brownmillerite Sr2In2O5 in Ima2, +1.2% biaxial strain in the (100) plane
functional: MACE-MPA-0 (machine-learned potential)
energy relative to the unstrained cell: 2.077 meV/atom
mean in-plane stress, positive in tension: 1.694 GPa

InGa2AlSb4 in Amm2, -2% biaxial strain in the (100) plane
functional: MACE-MPA-0 (machine-learned potential)
volume: 30.5 Å³ per atom

Ru2ZrGe in Fm-3m
functional: PET-OMAD-S (machine-learned potential)
bulk modulus: 214 GPa

Ga3AlN3P in P3m1
functional: GGA-PBEsol
volume: 13.2 Å³ per atom

MgP2O6 in C2/m
functional: HISS+SOC
computed smallest direct gap: 8.766 eV

AuScCa2O6 in Fm-3m
functional: DFT-LDA
remark: doubtful
hole mass (harmonic mean over directions): 1.987 m_e

ZrAg2F6 in P-31m
functional: HSE06 hybrid DFT
remark: doubtful
hole mass (harmonic mean over directions): 8.188 m_e

zinc-blende CdO
functional: PET-OMat-S (machine-learned potential)
volume: 17.1 Å³ per atom
measured: CdO (Fm-3m): volume 12.94 Å³/atom (diffraction)

CdAu2GeTe4 in I-42m, constrained to the Au2CdSiTe4 lattice
functional: HSE06 hybrid DFT
computed band gap: 0.00 eV

Ni2GeSb in P-6m2
functional: r²SCAN+rVV10
remark: doubtful
density of states within about 0.2 eV of the Fermi level: 0.476 states/eV per atom

PtSr2O4 in Cmmm
functional: SevenNet-l3i5 (machine-learned potential)
lowest optical phonon at the zone centre (negative if imaginary): 92.24 cm⁻¹

Bi2Sb2S3Te3 in R-3m
functional: rVV10
remark: without LO-TO splitting
highest zone-center phonon frequency: 226 cm⁻¹

AuAg2MnS4 in I-42m, biaxially strained by +1% in the (001) plane, cell otherwise fixed
functional: PBEsol+DMFT
computed band gap: 0.00 eV

RuCaO4 in I41/a, biaxially strained by +1% in the (001) plane, cell otherwise fixed
functional: HSE06 hybrid DFT
net magnetic moment: 0.00 μB per atom

LaNbO4 in I41/a
functional: HISS+SOC
computed band gap: 6.57 eV
measured: LaNbO4 (monoclinic fergusonite, C2/c): band gap 4.35 eV (powder, UV-vis diffuse reflectance)

LaBa3 in P4/mmm
functional: GGA-PBEsol
elastic constant C33: 12.98 GPa
elastic constant C44: 14.18 GPa
Drude plasma energy (along c): 2.707 eV
resistivity times mean free path, ρλ (mean over directions): 24.58 10⁻¹⁶ Ω m²
resistivity times mean free path, ρλ (in the basal plane): 24.70 10⁻¹⁶ Ω m²
resistivity times mean free path, ρλ (along c): 24.34 10⁻¹⁶ Ω m²

CrRb2Br4 in I4/mmm
functional: HSE06 hybrid DFT
lowest optical phonon at the zone centre (negative if imaginary): 34.31 cm⁻¹

RuW2Ti3 in P4/mmm
functional: HSE06 hybrid DFT
density of states within about 0.2 eV of the Fermi level: 0.821 states/eV per atom

CuHf in P4/nmm, constrained to the HfPd lattice
functional: SOGGA
density of states within about 0.2 eV of the Fermi level: 0.550 states/eV per atom
mean Fermi velocity: 4.525 10⁵ m/s

Rh2FeTa in P4/mmm, constrained to the TaRuRh2 lattice
functional: r2SCAN meta-GGA
net magnetic moment: 0.64 μB per atom

Ga4In2NP4As in P1
functional: HSE06 hybrid DFT
hole mass (harmonic mean over directions): 0.257 m_e
energy of mixing from In6NP4As and Ga6NP4As in the R3 structure: -6.404 meV/atom

BaCu2O2 in I41/amd
functional: LC-ωPBE
computed band gap: 7.54 eV

Sc2N in R-3m
functional: rVV10
formation energy: -1.34 eV per atom

Hg2GeTe4 in I-42m
functional: MACE-MPA-0 (machine-learned potential)
shear modulus (Hill average): 11.00 GPa
Young's modulus (Hill average): 26.88 GPa
elastic constant C11: 25.66 GPa
elastic constant C12: 8.13 GPa
elastic constant C13: 13.09 GPa
elastic constant C33: 26.20 GPa